First-principles data

## Y2Ag2S2TeSe in P1
PBEsol results
volume per atom: 23.3 Å³/atom

## SrMg2Zn2In2 in R-3m
PBEsol results
volume per atom: 23.6 Å³/atom

## Zr3TiSe4 in Fdd2
PBEsol results
volume per atom: 18.6 Å³/atom

## CsBr3 in R-3m
HSE06 results
volume per atom: 40.2 Å³/atom

## InI2 in Pnna
r²SCAN results
volume per atom: 44.8 Å³/atom
lab value: volume 42.98 Å³/atom (diffraction)

## CoNiCu4 in Cm
r²SCAN results
volume per atom: 11.2 Å³/atom

## Ru4IrNiAl4 in P4mm
r²SCAN results
volume per atom: 13.1 Å³/atom

## Zn2Al3InSi2N8 in C2
r²SCAN results
volume per atom: 10.9 Å³/atom

## RbK2I3 in P-3m1
r²SCAN results
volume per atom: 46.6 Å³/atom

## LaRuIrP2 in I-4m2
PBEsol results
volume per atom: 17.4 Å³/atom

## Ti3Co2IrRh3Al3 in Imm2
MACE-MPA-0 (machine-learned potential) results
remark: doubtful: it relaxed to a cell whose proportions differ from the given one's by over 8%
volume per atom: 13.7 Å³/atom

## Al4NP2As in Pmm2
PET-OMAD-S (machine-learned potential) results
volume per atom: 17.8 Å³/atom

## YRu4As2P10 in P1
r²SCAN results
volume per atom: 15.8 Å³/atom

## La3IrO7 in Cmcm
N12 results
volume per atom: 14.2 Å³/atom

## TiPdZn2 in F-43m
r2SCAN+SOC results
volume per atom: 14.5 Å³/atom

## HfTa3 in P4/mmm
HISS results
volume per atom: 19.1 Å³/atom

## ZrAg2 in I4/mmm
MEAM (force field) results
remark: doubtful: it relaxed to a cell whose proportions differ from the given one's by over 8%
volume per atom: 18.9 Å³/atom

## Cd2HgTe3 in Cmc21
PET-OMAD-S (machine-learned potential) results
volume per atom: 34.4 Å³/atom

## Li2BaO2 in P-3m1
rigid-ion Morse (force field) results
volume per atom: 13.1 Å³/atom

## Sb2SSeTe in Pm
r2SCAN+D3(BJ) results
volume per atom: 28.2 Å³/atom

## Si2SO3 in C2
r²SCAN results
volume per atom: 16.6 Å³/atom

## RbScS2 in R-3m
HSE06 results
volume per atom: 24.3 Å³/atom
lab value: volume 23.98 Å³/atom (293 K, diffraction)

## Ti2S3Se in Pm
r2SCAN+D3(BJ) results
volume per atom: 19.8 Å³/atom

## SrZnInGa2 in C2
r²SCAN results
volume per atom: 22.3 Å³/atom

## PtAg4Cu3 in Pmmm
SevenNet-0 (machine-learned potential) results
volume per atom: 15.5 Å³/atom

## TaRh in Pmma
PBEsol results
volume per atom: 15.4 Å³/atom

## Ta2NbCo2Cu in I4/mmm
PBEsol results
volume per atom: 13.9 Å³/atom

## HfNi4P2 in P42/mnm
r2SCAN+rVV10 results
volume per atom: 11.8 Å³/atom

## Ni3Ge4 in C2/m
PBEsol results
volume per atom: 14.2 Å³/atom

## PbGeSe2 in Cm
rVV10 results
volume per atom: 28.8 Å³/atom

## HfZrIrNi in F-43m
r²SCAN results
volume per atom: 16.9 Å³/atom

## SnZnTe2 in P63mc
rVV10 results
volume per atom: 34.6 Å³/atom